Calculated properties

When jeppeite (K2Ti6O13) in C2/m (on the r2SCAN structure) is calculated with DD-RSH-CAM, the calculated E$_{g}$ (direct) is 5.92 eV. In experiments on it, the band gap is 3.5 eV (powder).

We ran r²SCAN on scheelite-type calcium molybdate (crystal structure from r2SCAN with D4 dispersion) (remark: of the electrons alone, at long wavelengths) and found that its index of refraction is 1.94 and its optical birefringence is 0.00263. In the lab, CaMoO4 (I41/a) shows a refractive index of 1.97 (powellite, at 589 nm, anisotropic crystal) and a size of the birefringence of 0.011 (powellite, at 589 nm).

We ran PBE0 on L21 MnRh$_{2}$Ge and found that its formation enthalpy is -0.83 eV/atom.

We ran optB88-vdW on monoclinic CsSbS$_{2}$ in P2$_{1}$/c and found that its cell length a is 7.625 Å, its cell parameter along the b axis is 9.762 Å, its lattice parameter c is 7.184 Å and its unit-cell angle β is 102.06 °. Measurements on it find a = 7.715, c = 7.059 Å (structure determination, on the paper's own axes).